Formula; Space group; System; experiment; Method; Remark; Result
SrSnO3; Imma, no. 74; at 2.5 GPa; -; PET-MAD-S 1.6 (machine-learned potential); -; ΔH relative to Pm-3m -32.78 meV atom⁻¹
SnCdO2; P4mm, no. 99; -; -; LDA; doubtful: it relaxed to a cell whose proportions differ from the given one's by over 8%; calculated bandgap energy 0.39 eV
SrBiO2I; Cmcm; -; volume = 22.80 Å³/atom (diffraction); r²SCAN+SOC; -; mean atomic volume 23.3 A^3/atom
Li2PbSn; P4/mmm, no. 123; -; -; vdW-DF-cx; -; ΔE_f -0.32 eV/atom
CoV2RuO6; R3, no. 146; -; -; PBEsol; -; "DOS near E_F (about ±0.2 eV) 0.511 states/eV per atom; spin polarization near the Fermi level 98.47 %; maximum spin magnetic moment on a single atom 0.999 μ_B"
Co4HfNbSi4; Cmmm, no. 65; -; -; PET-OMat-S (machine-learned potential); -; K_0 192 GPa
cuprite-type Ag2O; -; -0.8% biaxial strain in the (001) plane; unstrained Ag2O (Pn-3m): volume = 17.98 Å³/atom (diffraction); PET-OMAD-S+D3(BJ) (machine-learned potential); -; mean atomic volume 16.9 A^3/atom
LaMn3F15; R3m, no. 160; -; -; PBE+U; -; magnetic moment per atom 0.16 μB/atom
VAsBr; P3m1, no. 156; -2% uniaxial strain along [1-100]; -; PBE+D3(BJ); -; "DOS near E_F (about ±0.2 eV) 0.715 states/eV per atom; ⟨v_F⟩ 2.427 10⁵ m/s; spin polarization near the Fermi level 13.78 %; maximum spin magnetic moment on a single atom 0.612 μ_B; strain energy per atom 2.279 meV atom⁻¹; uniaxial tensile stress (negative in compression) -1.779 GPa"
ZrSi2N4; P21/m, no. 11; -; -; PET-OMAD-S (machine-learned potential); -; mean atomic volume 12.4 A^3/atom
WMo2S6; P3m1, no. 156; -1% uniaxial strain along [11-20]; -; PBEsol; doubtful; electron effective mass 0.58 mₑ
GeSi11; P-4m2, no. 115; -; -; PBE; doubtful; electron effective mass 0.27 mₑ
hexagonal Na3Sb; -; +0.75% biaxial strain in the (0001) plane; -; PBEsol; -; electron effective mass 0.06 mₑ
ordered GaP0.25As0.75; Cm, no. 8; -; -; PBEsol; -; hole effective mass (harmonic mean over directions) 0.127 mₑ
NbOsO4; Cmmm; -; -; MACE-MPA-0 (machine-learned potential); -; "G_VRH 40.79 GPa; Hill Young's modulus E_H 115.1 GPa; Poisson's ratio (Hill) 0.411; speed of sound (longitudinal, polycrystalline) 5.712 km s⁻¹; transverse acoustic velocity v_T in polycrystalline form 2.223 km s⁻¹; Debye characteristic temperature from elastic data 331.1 K"
In4P2AsSb; P-4m2, no. 115; -1.5% biaxial strain in the (001) plane; -; PBE+D3(BJ); -; "strain energy per atom 3.018 meV atom⁻¹; avg. in-plane stress (+ = tension) -1.142 GPa"
WMoO6; P4/nmm; -; -; PBE; -; calculated bandgap energy 0.00 eV
fcc Au; -; -; volume = 16.96 Å³/atom (diffraction); PBEsol; -; mean atomic volume 17.0 A^3/atom
ordered Zr0.5Hf0.5N; P4/mmm, no. 123; -; -; optB88-vdW; -; frequency of the lowest Γ-point optical mode (negative values denote imaginary frequencies) 165.3 1/cm
marcasite-type OsP2; Pnnm, no. 58; -2% uniaxial strain along [100]; -; PBEsol; -; "longest Os bond length in the first coordination shell 2.365 Å; average Poisson strain 0.613 %"
CoNi3Si8; Pmmm, no. 47; at 15 GPa; -; PBE; -; calculated bandgap energy 0.00 eV
KSnI2Br; Amm2, no. 38; at 1.5 GPa; -; r2SCAN; -; mean atomic volume 42.3 A^3/atom
Y2Sc4InN7; R3m; +3% biaxial strain in the (11-20) plane; -; PBE; -; "cell parameter along the c axis 57.85 Å; ρ_calc 5.115 g/cc; average nearest-neighbor distance 2.336 Å; shortest N nearest-neighbour distance 2.290 Å; longest N bond length in the first coordination shell 2.467 Å; strain along the (11-20) plane normal -1.413 %"
InS; R3m; -; InS (Pnnm): volume = 23.29 Å³/atom (diffraction); MACE-MPA-0+D3(BJ) (machine-learned potential); -; mean atomic volume 27.0 A^3/atom
GaIn2BBi4; P3m1; -; -; PBE; -; "ρ_calc 7.109 g/cc; average nearest-neighbor distance 2.715 Å; a 4.515 Å; cell parameter along the c axis 15.16 Å; average nearest-neighbor distance at the 4-coordinate In site 2.897 Å"
LiBrF6; R-3, no. 148; -; -; vdW-DF-C09; doubtful: it relaxed to a cell whose proportions differ from the given one's by over 8%; elastic stiffness coefficient c44 7.59 GPa
TiZr2S4Se2; P-3m1, no. 164; -; -; optB88-vdW; doubtful: it includes the strain energy of another functional's geometry; ΔE_f -1.53 eV/atom
Ba2LaRuO6; R-3, no. 148; -; -; r2SCAN; -; ΔE_f -2.71 eV/atom
Pb6MgZnSe8; P2/m, no. 10; -; -; PBE; doubtful: the gap is so narrow that the bands may be inverted; electron effective mass 0.22 mₑ
PbZnSSe; P3m1, no. 156; -; -; WC; -; electron effective mass 0.74 mₑ
Ti2CSn MAX phase; P63/mmc, no. 194; -0.8% biaxial strain in the (0001) plane; "unstrained Ti2CSn (211 MAX phase, hexagonal, P63/mmc): a = 3.164, c = 13.69 Å (powder, 300 K, synchrotron XRD); unstrained Ti2CSn (P63/mmc): density = 6.4 g/cm³ (theoretical density from lattice parameters)"; PBEsol; -; "a 3.114 Å; cell parameter along the c axis 13.70 Å; ρ_calc 6.537 g/cc; average nearest-neighbor distance 2.318 Å; shortest Ti nearest-neighbour distance 2.115 Å; longest Ti bond length in the first coordination shell 2.115 Å"
Mo4InSe8; F-43m, no. 216; +3% uniaxial strain along [110]; -; PET-OMat-S (machine-learned potential); -; mean atomic volume 22.0 A^3/atom